{"formula": "Ta5Ru", "sg": "C2/m", "case": "(110) face, 9.2 Å thick film", "xc": "r²SCAN", "mean density of states in a window of roughly ±0.2 eV centred on E_F [states/eV per atom]": 0.782}
{"formula": "HfZrTaS6", "sg": "Cm", "case": "ultrathin sheet, layer number N = 1", "xc": "HSE06+D3(BJ)", "theoretical VBM–CBM gap [eV]": 0.00}
{"formula": "PtRh2S4", "sg": "I41/amd", "xc": "LDA", "mean density of states in a window of roughly ±0.4 eV centred on E_F [states/eV per atom]": 0.536}
{"formula": "La3NPBi", "sg": "P21/m", "xc": "WC", "remark": "doubtful: it includes the strain energy of another functional's geometry", "formation energy per atom [eV atom⁻¹]": -1.35}
{"formula": "Ge8S3Se3Te2", "sg": "Cm", "case": "Pb substituting for Ge (site 2 of 6), 1 in 16", "xc": "HSE", "theoretical largest gap near E_F [eV]": 1.226, "theoretical occupied-unoccupied gap [eV]": 1.226}
{"formula": "isokite (CaMgPO4F)", "case": "V_Mg^0 center, 48-atom host supercell", "xc": "r²SCAN", "M_tot per cell [μB]": 2, "largest atomic spin magnetic moment [μB]": 0.319}
{"formula": "TiTaC2", "sg": "P-3m1", "case": "(10-10) face, 3.6 Å thick film", "xc": "r²SCAN", "mean nearest-neighbour distance [angstrom]": 2.054, "slab thickness d between the centres of the outermost atoms [angstrom]": 2.346, "shortest interatomic distance [angstrom]": 2.025}
{"formula": "TaNbCu3Al3", "sg": "P4mm", "case": "Al_Nb^0 center, 32-atom host supercell", "xc": "r2SCAN+SOC", "mean density of states in a window of roughly ±0.4 eV centred on E_F [states/eV per atom]": 0.446}
{"formula": "Cu3AsS4", "sg": "Pmn21", "case": "N_S center (site 2 of 3), 1 in every 16 substituted", "xc": "LDA", "remark": "doubtful: it includes the strain energy of another functional's geometry", "substitution energy [eV]": 1.48}
{"formula": "GdCuGa3", "sg": "I4mm", "xc": "PET-OMat-S (machine-learned potential)", "mean atomic volume [Å³/atom]": 18.4, "observed": "volume 17.87 Å³/atom (293 K, diffraction)"}
{"formula": "Ba3W2O9", "sg": "R-3c", "case": "Ir substituting for W, 1 in 4", "xc": "r²SCAN", "remark": "doubtful: differences from other cells or methods may come from unequal k-meshes, smearings or other settings", "largest atomic spin magnetic moment [μB]": 1.192}
{"formula": "CsCdBiBr6", "sg": "P312", "xc": "r2SCAN+D3(BJ)-ATM+SOC", "m_e* [m_0]": 1.90}
{"formula": "GeO2", "sg": "Pnma", "xc": "HSE", "theoretical minimum vertical band gap [eV]": 5.105, "observed": "GeO2 (rutile, P42/mnm): band gap 4.68 eV (10 K, optical absorption)"}
{"formula": "CdCl2", "case": "ultrathin sheet", "xc": "GGA-PBEsol", "VBM depth below vacuum [eV]": 7.89}
{"formula": "La5PtZn4", "sg": "P4/mmm", "xc": "HSE", "remark": "doubtful: it includes the strain energy of another functional's geometry", "formation energy per atom [eV atom⁻¹]": -0.51}
{"formula": "LuIrAl", "sg": "P-62m", "xc": "GGA-PBEsol", "mean atomic volume [Å³/atom]": 18.0}